Within r2SCAN+rVV10, CuMgZnInSe4 (space group No. 82) is found to have a volume per atom of 24 Å³ per atom.
Within r²SCAN, La3YO6 (space group No. 12) is found to have a volume per atom of 16 Å³ per atom.
Within r2SCAN+U+rVV10, Li7CdMn6S7Br7 (space group No. 143) is found to have a volume per atom of 23 Å³ per atom.
NbP (space group I41md) was studied in r²SCAN, where its volume per atom equals 16 Å³ per atom.
HfSbSiSe6 (space group No. 12) was studied in r2SCAN+rVV10, where its volume per atom equals 27 Å³ per atom.
Au2SbSe3 (space group No. 2) was studied in r2SCAN+rVV10, where its volume per atom equals 26 Å³ per atom.
La2In3N5 (space group No. 166) was studied in r²SCAN, where its volume per atom equals 15 Å³ per atom.
Within r2SCAN+U, FeMoF7 (space group No. 74) is found to have a volume per atom of 15 Å³ per atom.
Within r²SCAN, Au2Si3Bi (space group No. 2) is found to have a volume per atom of 22 Å³ per atom.
HfMo2O5 (space group No. 15) was studied in r²SCAN, where its volume per atom equals 12 Å³ per atom.
Ca5VP4 (space group P21/m) was studied in r²SCAN, where its volume per atom equals 23 Å³ per atom.
Within r²SCAN, BiVO4 (space group No. 14) is found to have a volume per atom of 15 Å³ per atom. In experiments on BiVO4 (Pbcn), the volume is 13.51 Å³/atom (diffraction).
Within r2SCAN+U, SrNi4O8 (space group No. 166) is found to have a volume per atom of 13 Å³ per atom.
YSc2Ge (space group No. 140) was studied in r²SCAN, where its volume per atom equals 23 Å³ per atom.
Al2SnSi2 (space group No. 38) was studied in r²SCAN, where its volume per atom equals 20 Å³ per atom.
CaSeO3 (space group No. 161) was studied in r²SCAN, where its volume per atom equals 15 Å³ per atom.